Computed values

compound & symmetry & case & method & volume per atom [A^3/atom] & measured \\
\hline
ThFe2Al & Pmma & - & DFT (r2SCAN) & 18.2 & - \\
LiCaBr3 & P21/m & - & r2SCAN+rVV10 & 28.9 & - \\
Y2Be2GeO7 & P-421m & - & DFT (r2SCAN) & 10.9 & volume = 10.94 Å³/atom (diffraction) \\
YNiGa2 & Cmcm & - & DFT (r2SCAN) & 17.1 & volume = 17.18 Å³/atom (diffraction) \\
ZnInPS & R3m & - & B3LYP & 24.1 & - \\
Ag8In7HfTe8Se8 & C2 & - & r2SCAN+rVV10 & 30.5 & - \\
NaRu2O4 & Pnma & - & DFT (r2SCAN) & 10.6 & - \\
Sn2Ge4Te7 & R-3m & - & r2SCAN+rVV10 & 28.9 & - \\
Sr2Zn2In & C2/c & - & DFT (r2SCAN) & 27.6 & - \\
SnSeS2 & P21/m & - & r2SCAN+rVV10 & 26.1 & - \\
La16Si23CO72 & Cm & - & DFT (r2SCAN) & 14.3 & - \\
Hf2ZrC2 & R-3m & - & DFT (r2SCAN) & 15.2 & - \\
PtTl3 & P6322 & - & DFT (r2SCAN) & 28.3 & - \\
Y2Zn2Ga3 & Cmcm & - & DFT (r2SCAN) & 19.4 & - \\
Sc2TeS & R3m & - & DFT (r2SCAN) & 21.1 & - \\
BaAu2SnS4 & C2221 & - & r2SCAN+rVV10 & 25.2 & - \\
Y4ZrSi3 & P-31m & - & DFT-PBEsol & 22.7 & - \\
Ca2CuAg & Amm2 & - & r2SCAN+rVV10 & 24.9 & - \\
HfZr4N4 & I4/m & - & DFT (r2SCAN) & 13.3 & - \\
orthorhombic GeSe & - & spin-restricted & r2SCAN+rVV10 & 23.7 & GeSe (Pnma): volume = 22.91 Å³/atom (diffraction) \\
La8Ir24AuAl15 & Cmm2 & - & DFT (r2SCAN) & 17.6 & - \\
MgZn & Pmma & - & DFT (r2SCAN) & 17.3 & - \\
bixbyite Lu2O3 & - & spin-restricted & DFT (r2SCAN) & 13.9 & Lu2O3 (Ia-3): volume = 14.04 Å³/atom (diffraction) \\
FeCu3Al6 & P3m1 & - & DFT (r2SCAN) & 14.4 & - \\
Cu8Al7VO16 & R-3m & - & B3LYP & 10.4 & - \\
Ba4ZnO & C2/m & - & DFT (r2SCAN) & 41.3 & - \\
Pd23CuSb12Te12 & R3 & - & DFT (r2SCAN) & 21.2 & - \\
CaScSb & I4/mmm & - & DFT-PBEsol & 26.6 & - \\
Y2Tc3Al & R-3m & - & DFT (r2SCAN) & 18.4 & - \\
Hf2(CN2)N2 & P-3m1 & - & r2SCAN+rVV10 & 12.2 & - \\
1T-MoS2 & - & - & rev-vdW-DF2 & 17.6 & MoS2 (R3m): volume = 17.61 Å³/atom (diffraction) \\
Zr2TaN3 & I4/mmm & - & DFT (r2SCAN) & 11.5 & - \\